DFT results

compound	space group	case	experiment	method	remark	computed bandgap energy [eV]
InAl4N5	R-3m	-	Al0.8In0.2N (alloy, P63mc): band gap 4.44 eV (film, in the basal plane, 300 K, spectroscopic ellipsometry)	DSH	doubtful: differences from other cells or methods may come from unequal k-meshes, smearings or other settings	4.93
Au4 Sn1 Y1	P6/mmm	-	-	optB88-vdW	-	0.00
La1 Nb1 O6 Sr2	Fm$\bar{3}$m	-	-	HSE06	-	4.59
SrRuTeO6	P312	at 10 GPa	-	optB88-vdW	-	0.00
In4 S4 Se1 Te1	Imm2	-	-	DD-r²SCANH	-	3.06
Ag1 In1 Mg1 Se3	Cm	-	-	PBEsol+SOC	-	0.17
Se5 Sn1 Zn4	I$\bar{4}$	-	-	HSE06	-	1.96
Mo2 S8 Ta1 W1	P3m1	+0.5% (0001) biaxial strain	-	LAK	-	0.00
Br1 Cd1 H1 O1	P6$_3$mc	-	-	HISS	-	3.48
Cd1 Mg1 S1 Se1	Pc	-	-	RS-DDH	-	2.95
Ag4CuIn	P3m1	-	-	HSE06	-	0.00
C3 Ga4	R$\bar{3}$m	+0.8% (0001) biaxial strain	-	HSE06	-	1.14